DFT results

GaBAl2As2Sb2 (Cm) by LDA → calculated lowest direct band-gap energy E_dir 0.157 eV
MgSnN2 (magnesium tin nitride) (P-6m2), (11-20) surface plane, thickness t = 3.7 Å by WC → calculated lowest direct band-gap energy E_dir 0.780 eV [measured: bulk MgSnN2 (alloy, Fm-3m): band gap 2.3 eV]
scandium aluminum nitride (Sc3AlN4) (C2/m), (010) surface plane, thickness t = 4.7 Å by HSEsol → calculated lowest direct band-gap energy E_dir 1.281 eV
Sb2Te3 (antimony telluride) (R-3m), 2D sheet, 2L by r2SCAN+rVV10 → calculated lowest direct band-gap energy E_dir 0.491 eV
AlBN2 (Cm), (010) surface plane, thickness t = 4.1 Å by HSE06@PBE → calculated lowest direct band-gap energy E_dir 2.737 eV
chalcopyrite cadmium germanium arsenide, (110) surface plane, thickness t = 4.3 Å by HSE06 → calculated lowest direct band-gap energy E_dir 1.575 eV [measured: bulk CdGeAs2 (I-42d): band gap 0.53 eV]
AlSb (aluminum antimonide), (110) surface plane, thickness t = 13.1 Å by HSE06@PBE → calculated lowest direct band-gap energy E_dir 1.808 eV [measured: bulk AlSb (zincblende, F-43m): smallest direct gap 2.2 eV (300 K)]
molybdenum trioxide-II, 2D sheet, 2L by HSE06@PBE → calculated lowest direct band-gap energy E_dir 4.187 eV [measured: MoO3 (orthorhombic alpha-MoO3, Pnma): smallest direct gap 3.2 eV (nanostructure, diffuse reflectance spectroscopy)]
scandium lutetium oxide (ScLuO3) (C2/m) by PBE → calculated lowest direct band-gap energy E_dir 3.894 eV
InGaZnO4 (IGZO) (R3m), (11-20) surface plane, thickness t = 4.9 Å by HSE06+D3(BJ) (remark: doubtful: the cells may differ in a second way, such as a distortion that only some of them made, so their differences needn't come from the stated change) → calculated lowest direct band-gap energy E_dir 2.678 eV [measured: bulk InGaZnO4 (R-3m): band gap 3.27 eV (powder, optical gap)]
CdHgSe2 (P3m1), (11-20) surface, 6.6 Å film by HSE06 → calculated lowest direct band-gap energy E_dir 2.117 eV
tin platinum sulfide (SnPtS4) (C2/m) by PBE+D3(BJ) → calculated lowest direct band-gap energy E_dir 1.228 eV
CsRbFCl (P4mm), (110) surface, 6.3 Å film by LDA → calculated lowest direct band-gap energy E_dir 4.678 eV
ZrTiO4 (zirconium titanate) (Pmma), (100) surface plane, thickness t = 5.8 Å by r2SCAN+D3(BJ) → calculated lowest direct band-gap energy E_dir 3.035 eV [measured: bulk ZrTiO4 (alloy, Pbcn): band gap 3.65 eV (diffuse reflectance at room temperature)]
strontium lead telluride (SrPbTe2) (R-3m), (11-20) surface plane, thickness t = 7.1 Å by PBEsol → calculated lowest direct band-gap energy E_dir 0.516 eV
chalcopyrite zinc silicon phosphide, (110) surface plane, thickness t = 3.8 Å by LDA → calculated lowest direct band-gap energy E_dir 1.466 eV [measured: bulk ZnSiP2 (I-42d): smallest direct gap 2.96 eV (300 K, electroreflectance)]
gallium aluminum nitride (Ga4AlN5) (I-4), (100) surface plane, thickness t = 7.1 Å by PBEsol (remark: doubtful: the gap is so narrow that the bands may be crossed or inverted) → calculated lowest direct band-gap energy E_dir 0.122 eV [measured: Al0.2Ga0.8N (alloy, P63mc): optical gap 3.88 eV (film, 298 K, n-type, on sapphire, transmission cut-off near 320 nm, optical transmission)]
WMo3S8 (Cm), sheet, 1 layer by PBE+D3(BJ) → calculated lowest direct band-gap energy E_dir 1.770 eV
moganite (silica), (001) surface plane, thickness t = 10.3 Å by HSE06@PBE → calculated lowest direct band-gap energy E_dir 3.878 eV [measured: bulk SiO2 (P42/mnm): optical gap 8.75 eV (single crystal, 290 K, optical absorption threshold)]
monoclinic GaInO3 by HSE06@PBE → calculated lowest direct band-gap energy E_dir 3.153 eV [measured: band gap 3.3 eV (β-Ga2O3 type, approximate)]
GeSi5 (Imm2) by HSE06@PBE → calculated lowest direct band-gap energy E_dir 1.643 eV
BiSbSeTe2 (R3m) by HSE06@PBE (remark: doubtful: the gap is so narrow that the bands may be crossed or inverted) → calculated lowest direct band-gap energy E_dir 0.042 eV
AlInB2Sb4 (Cm), (010) surface plane, thickness t = 8.1 Å by r2SCAN → calculated lowest direct band-gap energy E_dir 0.559 eV
LiCl (lithium chloride), thin film exposing the (10-10) face, thickness ≈ 14 Å by revPBE+D3(BJ) → calculated lowest direct band-gap energy E_dir 6.040 eV